{"compound": "rhombohedral ordered In0.4Ga0.4Al0.2P", "space_group": "R3m", "method": "SevenNet-l3i5 (machine-learned potential)", "volume [Å^3/atom]": 22.9}
{"compound": "tetragonal NbP (niobium phosphide)", "space_group": "I4_1md", "experimental value": "a = 3.334, c = 11.373 Å (single crystal, single-crystal X-ray diffraction)", "method": "PBEsol", "unit-cell edge length a [Å]": 3.320, "cell length c [Å]": 11.29}
{"compound": "orthorhombic Co-Cu-Al compound CoCuAl2", "space_group": "Cmmm", "system": "substitutional Au on the Cu site (Au(Cu)) (next to 6 Al and 4 Co), substituted fraction x = 1/9", "method": "LDA", "ΔE_sub [eV]": 0.12}
{"compound": "trigonal Nb4CP3", "space_group": "P3m1", "system": "neutral Nb monovacancy (V(Nb)) (site 6 of 8), 48-atom supercell, referenced to the pure elements", "method": "r²SCAN+rVV10", "remark": "doubtful: it includes the strain energy of another functional's geometry", "formation energy [eV]": 1.56}
{"compound": "rhombohedral hafnium tantalum carbide Hf3TaC4", "space_group": "R-3m", "system": "substitutional B on the C site (B(C)) (next to 6 Hf), substituted fraction x = 1/16", "method": "SCAN", "density of states within about 0.4 eV of the Fermi energy [states/eV per atom]": 0.202}
{"compound": "hexagonal WS2 (tungsten disulphide)", "space_group": "P6_3/mmc", "system": "two-dimensional structure, 3 monolayers", "experimental value": "WS2 (R3m): ionisation energy = 5.74 eV (film, 1 layer)", "method": "PBEsol", "E_vac − E_VBM [eV]": 5.16}
{"compound": "ZnCd3O4", "space_group": "P-43m", "method": "SevenNet-0 (machine-learned potential)", "volume [Å^3/atom]": 15.8}
{"compound": "monoclinic Ga2InP2As", "space_group": "Cm", "system": "neutral Ga monovacancy (V(Ga)), 30-atom supercell, referenced to the pure elements", "method": "r²SCAN", "remark": "doubtful: it includes the strain energy of another functional's geometry", "formation energy [eV]": 4.41}
{"compound": "tetragonal GeSe2 (germanium diselenide)", "space_group": "I-42d", "experimental value": "GeSe2 (P21/c): formation enthalpy = -102 kJ/mol (by combustion calorimetry in fluorine)", "method": "PBEsol", "remark": "doubtful: it includes the strain energy of another functional's geometry", "E_f [eV/atom]": -0.21}
{"compound": "HfNbCrN3", "space_group": "P3m1", "system": "O substituting for N (next to 3 Hf and 3 Nb), 1 in 12", "method": "PBE", "remark": "doubtful: the cells may differ in a second way, such as a distortion that only some of them made, so their differences needn't come from the stated change", "unit-cell edge length a [Å]": 3.130, "cell length c [Å]": 7.453, "⟨d⟩ from the doped site to its 6 NNs [Å]": 2.339, "per-atom volume change ΔV/V_0 [%]": -0.648}
{"compound": "15R-silicon carbide", "system": "neutral C self-interstitial (C(i)), periodic cell with 40 atoms", "method": "PBE", "largest displacement of a host atom [Å]": 0.618}
{"compound": "orthorhombic SrHfO3 (strontium hafnate)", "space_group": "Pnma", "system": "(100)-oriented surface, 8.7 Å thick layer", "method": "PBEsol", "specific surface energy [J/m^2]": 1.36}
{"compound": "tetragonal CuCr2S4 (copper thiochromite)", "space_group": "I4_1/amd", "system": "neutral Cr monovacancy (V(Cr)), periodic cell with 28 atoms", "method": "PBE", "average outward movement of the atoms coordinating the defect site [Å]": 0.110, "largest displacement of a host atom [Å]": 0.166}
{"compound": "trigonal ordered Ge0.5Si0.5C", "space_group": "P3m1", "system": "neutral C monovacancy (V(C)) (next to 4 Ge), -1% biaxial strain in the (0001) plane, 32-atom supercell", "method": "r²SCAN", "calculated energy of the lowest unoccupied state relative to the highest occupied state [eV]": 0.000}
{"compound": "(001) orthorhombic Fe-Co compound FeCo2 surface", "space_group": "Cmcm", "system": "8.1 Å thick layer", "method": "EAM (force field)", "specific surface energy [J/m^2]": 1.79}
{"compound": "rhombohedral yttrium lutetium oxide YLuO3", "space_group": "R3c", "method": "PBEsol", "electron band mass [m_0]": 0.44}
{"compound": "rutile GeO2", "space_group": "P42/mnm", "system": "(101) surface, 4.8 Å film", "method": "PBEsol+D3(BJ)", "remark": "doubtful: it includes the strain energy of another functional's geometry", "specific surface energy [J/m^2]": 1.61}
{"compound": "cubic RuTe2 (ruthenium ditelluride)", "space_group": "Pa-3", "experimental value": "formation enthalpy = -121.1 kJ/mol (powder, 298.15 K, Knudsen effusion mass spectrometry at 860-1030 K)", "method": "PET-OMAD-S (machine-learned potential)", "E_f [eV/atom]": -0.32}
{"compound": "monoclinic ordered Ga0.75Al0.25As0.125P0.625Sb0.25", "space_group": "Pm", "method": "PBE", "density ρ [g cm⁻³]": 4.205, "average nearest-neighbor distance ⟨d_NN⟩ [Å]": 2.428, "unit-cell edge length a [Å]": 6.981, "cell parameter along the b axis [Å]": 4.038, "cell length c [Å]": 13.45, "conventional unit cell angle β [°]": 100.0}
{"compound": "triclinic PdPtSe2S2", "space_group": "P-1", "method": "PBEsol", "E_f [eV/atom]": -0.29}
{"compound": "stishovite (silicon dioxide)", "space_group": "P4_2/mnm", "system": "(001)-oriented surface, 4.0 Å thick layer", "experimental value": "SiO2 (phase not stated): mean surface energy = 0.287 J/m²", "method": "PBEsol+D3", "remark": "doubtful: it includes the strain energy of another functional's geometry", "specific surface energy [J/m^2]": 3.57}
{"compound": "monoclinic ordered GeS0.5Te0.25Se0.25", "space_group": "Pc", "method": "revPBE", "remark": "doubtful: it includes the strain energy of another functional's geometry", "E_f [eV/atom]": -0.12}
{"compound": "Hf3Se5S", "system": "substitutional As on the S site (As(S)) in a sheet, substituted fraction x = 1/4", "method": "r²SCAN", "ΔE_sub [eV]": 2.75}
{"compound": "HfTiO4", "space_group": "Pmc21", "system": "In substituting for Ti, 1 in 4", "method": "PBEsol", "ΔE_sub [eV]": 6.94}
{"compound": "monoclinic ordered Sn0.75Si0.25O2", "space_group": "C2", "method": "r²SCAN", "E_f [eV/atom]": -1.99}
{"compound": "trigonal ordered Cd0.25Zn0.75S", "space_group": "P3m1", "system": "neutral S self-interstitial (S(i)), 32-atom supercell, referenced to the pure elements", "method": "MACE-MPA-0 (machine-learned potential)", "formation energy [eV]": 1.65}
{"compound": "tetragonal ordered In0.5Ga0.5Se", "space_group": "I4/mcm", "method": "RPBE", "calculated VBM–CBM gap [eV]": 0.00}
{"compound": "hexagonal tantalum lead selenide TaPbSe2", "space_group": "P-6m2", "experimental value": "volume = 23.96 Å³/atom (diffraction)", "method": "PBE", "volume [Å^3/atom]": 25.0}
{"compound": "KHgSb", "space_group": "P-6m2", "method": "revPBE+D3(BJ)", "density of states within about 0.4 eV of the Fermi energy [states/eV per atom]": 0.086}
{"compound": "hexagonal yttrium scandium boride YSc3B8", "space_group": "P6/mmm", "system": "neutral C in an interstitial position (C(i)), 24-atom supercell, referenced to the pure elements", "method": "PET-OMAD-S (machine-learned potential)", "formation energy [eV]": 2.59}
{"compound": "Mg", "space_group": "Fm-3m", "system": "Li substituting for Mg, 1 in 27", "method": "PBEsol", "density of states within about 0.4 eV of the Fermi energy [states/eV per atom]": 0.476}
{"compound": "orthorhombic ordered KAg4Te1.5Se1.5", "space_group": "Pmm2", "method": "optB86b-vdW", "density of states within about 0.4 eV of the Fermi energy [states/eV per atom]": 0.345}